First-principles data

Q: What does GW (G₀W₀@LDA) give for wurtzite AlN (biaxially strained by -2.4% in the (0001) plane, cell otherwise fixed)?
A: The calculated minimum vertical band gap is 6.689 eV.
In the lab, unstrained AlN (wurtzite, P63mc) shows a band gap of 6.2 eV (298 K).

Task: estimate the PBEsol result for rock-salt EuS in Fm-3m (uniaxial strain ∥ [111]: -0.8%) (remark: doubtful).
Answer: density of states within about 0.2 eV of the Fermi energy 0.713 states/eV per atom and spin polarization near E_F 82.23 %

Q: What does PET-OMat-S+D3(BJ) (machine-learned potential) give for FeSi-type CoSi ((001)-plane biaxial strain: -1.5%)?
A: The total energy per atom referenced to zero strain is 6.811 meV atom⁻¹ and the ⟨σ_∥⟩ (tension positive) is -7.088 GPa.

Q: What does PBE+U give for orthorhombic K2NiVF7 in Imma?
A: The volume per atom is 15.1 Å³ per atom.

Q: What does SevenNet-l3i5+D3(BJ) (machine-learned potential) give for PbSrHf2O6 in Fm-3m?
A: The bulk modulus K is 170 GPa.

Q: What does PBEsol give for orthorhombic TiZr2NbSi4 in Pmmm (biaxially strained by +2.4% in the (001) plane, cell otherwise fixed)?
A: The average nearest-neighbour interatomic distance is 2.655 Å, the distance from silicon to the closest atom in its first coordination shell is 2.607 Å and the first-shell Si bond distance (max.) is 3.088 Å.

Task: estimate the MACE-MPA-0 (machine-learned potential) result for SnSiO4 in I41md (+2.4% biaxial strain in the (001) plane).
Answer: volume per atom 10.7 Å³ per atom

Task: estimate the PBEsol result for Ga2NP in P3m1.
Answer: volume per atom 15.5 Å³ per atom

Task: estimate the PBE+U result for tetragonal GdCo9Si4 in I4/mcm.
Answer: formation energy from the elements -0.48 eV atom⁻¹

Task: estimate the PBEsol result for cubic Fe in Fm-3m (remark: doubtful).
Answer: theoretical density 9.415 g/cm3, average nearest-neighbour interatomic distance 2.406 Å, a 3.403 Å and mean distance d_avg of the 12 nearest atoms from the Fe site 2.406 Å
Experimentally, Fe (Fm-3m) has a = 3.577 Å (nanostructure). Experimentally, Fe (α (bcc), Im-3m) has a density of 7.86 g/cm³.

Q: What does PW91 give for FePt in P-6m2?
A: The net magnetic moment μ is 1.60 μ_B/atom.
When FePt (L1_0, P4/mmm) is measured, the saturation moment per atom is 1.7 μB (approximate value, magnetometry).

Q: What does PBE give for HfCo3C2 in P6/mmm?
A: The formation energy from the elements is -0.12 eV atom⁻¹.